DFT results

ZrTaTcOs [F-43m]; DFT (r2SCAN); r2SCAN electron-phonon resistivity at 300 K in the lowest-resistivity direction: 6.54 μΩ cm; ρ_max/ρ_min over crystal directions in r2SCAN: 1; phonon-limited resistivity at 77 K from the Ziman formula (r2SCAN): 0.82 μΩ cm; temperature coefficient of resistivity (TCR) due to electron-phonon scattering at 300 K, calculated with r2SCAN: 0.375 % per K; Drude momentum relaxation time at T = 300 K calculated with r²SCAN: 48.7 fs; unscreened plasma frequency ωp from the r²SCAN functional: 3.92 eV
Ba3PbS4 [I4/mmm]; DFT (r2SCAN); formation energy from the elements: -1.98 eV per atom
Na2SrHgSb2 [P3m1]; r²SCAN+rVV10; formation energy from the elements: -0.65 eV per atom
AgHg3SbO6 [R-3c]; DFT (r2SCAN); net magnetic moment μ: 0.00 μ_B/atom
MgPt [P213], compare: structure; RPBE against the same structure; relative energy ΔE_RPBE with respect to the trial's reported lower-energy structure: 142 meV/atom
SmHg2 [P6/mmm]; DFT (r2SCAN) (remark: 4f moments left out; the magnetic order is undecided); net magnetic moment μ: 0.07 μ_B/atom
Na3NdBi4 [P4/mmm]; r²SCAN+rVV10; formation energy from the elements: -0.56 eV per atom
stibiocolumbite (NbSbO4); r²SCAN with independent particles and HSE06's gap, at long wavelengths; IPA birefringence Δn(0) in the static limit: 0.039; independent-particle refractive index in the long-wavelength limit: 2.31; vs expt.: refractive index 2.46 (stibiocolumbite, at 589 nm, greatest principal value)
SnWO4 [C2/c]; hybrid DFT (HSE06); computed minimum direct band gap: 3.49 eV; vs expt.: SnWO4 (β (cubic), P213): band gap 2.7 eV (direct, approximate)
NaBi2O2Cl3 [I4/mmm]; hybrid DFT (HSE06); computed energy gap: 3.05 eV
Mg2RhAs [Fm-3m]; DFT (PBEsol); mean atomic volume: 16.3 Å³ per atom
LiIn3P2S2 [P-4m2]; r²SCAN+rVV10; formation energy from the elements: -0.73 eV per atom
L21 CuAuZn2; DFT (r2SCAN); mean atomic volume: 14.2 Å³ per atom; vs expt.: volume 14.38 Å³/atom (diffraction)
L12 YPd3 [Pm-3m], wavelength: 633, thickness: 10; DFT (PBE); minimum plasma energy over polarizations: 4.54 eV; lowest plasmon excitation energy: 0.86 eV; spectral width of the transparent region above the lowest plasmon frequency: 0.00 eV; reflectance R at λ = 633 nm: 48 %; Q_LSP (−ε′/ε″) at 633 nm: 0.00; lightness L*: 79
CuPtAsS2 [Cmc21]; r²SCAN+rVV10; hyperbolic window width ΔE: 0.00 eV; C* (CIE L*C*h): 1; lightness L*: 71; a* (CIE 1976 L*a*b*): 1; CIE 1976 colour parameter b*: 0.00; fraction of incident solar radiation absorbed by a flat surface: 56 %
WTcSb [F-43m]; DFT (r2SCAN); mass per unit volume: 11.68 g/cm^3; cohesive energy Ec: 5.43 eV per atom; N(EF): 0.12 per eV per atom
Ta6NbAl [Pmm2]; DFT (r2SCAN); net magnetic moment μ: 0.00 μ_B/atom
NbMoCo [Fmmm]; anisotropic Eliashberg theory in PBEsol; Tc obtained by solving the anisotropic Eliashberg equations: 5.2 K
ThMgSn [I4/mmm]; phonons alone in PBEsol, at 300 K; 300 K mean free path of conduction electrons: 11.0 nm
double perovskite Sr2MgTeO6 [I4/m]; hybrid DFT (HSE06); computed minimum direct band gap: 4.58 eV
LiMgBe3Al [R3m]; DFT (r2SCAN); r2SCAN electron-phonon resistivity at 300 K in the lowest-resistivity direction: 7.05 μΩ cm; ρ_max/ρ_min over crystal directions in r2SCAN: 1.09; phonon-limited resistivity at 77 K from the Ziman formula (r2SCAN): 0.29 μΩ cm; phonon-limited temperature coefficient of resistivity α (300 K): 0.48 % per K; Drude momentum relaxation time at T = 300 K calculated with r²SCAN: 24.2 fs; unscreened plasma frequency ωp from the r²SCAN functional: 5.21 eV
LaInH6 [R-3], temperature: 300, bands: hse06, carriers: holes, doping: 19; strained cells' levels (r²SCAN, without spin-orbit coupling); valence-band deformation potential: 1.3 eV
Li3NbS4 [P-43m]; r²SCAN, for one domain at 0 K; magnitude of d33 along [001]: 0.0 pC/N
ZnBeB2O5 [P21/c]; r²SCAN, from the elastic constants; compressional wave speed in the polycrystal: 7.09 km/s; vt (polycrystal): 4.07 km/s; Debye temperature θD calculated from elastic constants: 615 K